Simulation summary

HSE06+D3 gives orthorhombic BNH2 (space group #38) a calculated smallest direct gap of 5.35 eV, a volumetric mass density of 1.23 g/cm3 and an E_hull (compound itself excluded from the hull) of 141 meV atom⁻¹. In experiments on BNH2 (tetragonal, P41212), the density is 1.115 g/cm³ (115 K, calculated from lattice parameters).
r²SCAN predicts that chalcopyrite copper gallium sulfide has a calculated smallest direct gap of 1.25 eV. Experimentally, CuGaS2 (I-42d) has a band gap of 2.33 eV.
r²SCAN+D3 predicts that cubic GaCl (gallium monochloride) (space group #225) has a calculated smallest direct gap of 2.08 eV.
HSE06 predicts that Cu2As3P (space group Pc) has a calculated smallest direct gap of 1.30 eV.
HSE06 predicts that rhombohedral Si5O(PO4)6 (silicon oxide phosphate) (space group #148) has a calculated smallest direct gap of 7.85 eV.
HSE06 predicts that Na2SnI4 (space group Cmcm) has a calculated smallest direct gap of 2.07 eV.
HSE06 predicts that monoclinic Cr2SeS2 (space group #12) has a calculated smallest direct gap of 0.51 eV.
r²SCAN gives orthorhombic K2P3 (space group #69) a calculated smallest direct gap of 0.92 eV.
HSE06 gives tetragonal HgCl (mercurous chloride) (space group #139) a calculated smallest direct gap of 3.94 eV.
HSE06 predicts that HfAsI (space group P3m1) has a calculated smallest direct gap of 2.64 eV.
HSE06 gives Bi2ZnO3Cl2 (space group Pnma) a calculated smallest direct gap of 4.98 eV and a calculated fundamental gap including spin–orbit effects of 4.36 eV.
HSE06 predicts that orthorhombic SiNCl (space group #59) has a calculated smallest direct gap of 4.20 eV.
HSE06 predicts that LiGe2As3 (space group Cc) has a calculated smallest direct gap of 1.01 eV.
HSE06 gives orthorhombic AgLaBaTe3 (space group #63) a calculated smallest direct gap of 1.86 eV.
HSE06 predicts that tetragonal BiMgK (space group #129) has a calculated smallest direct gap of 0.98 eV, a volumetric mass density of 4.47 g/cm3 and an E_hull (compound itself excluded from the hull) of -144 meV atom⁻¹. As measured, it has a band gap of 0.02 eV (single crystal, 5.2 K, scanning tunnelling spectroscopy).
HSE06 gives orthorhombic AuLiTe (space group #63) a calculated smallest direct gap of 2.53 eV, a volumetric mass density of 6.60 g/cm3 and an E_hull (compound itself excluded from the hull) of 53 meV atom⁻¹.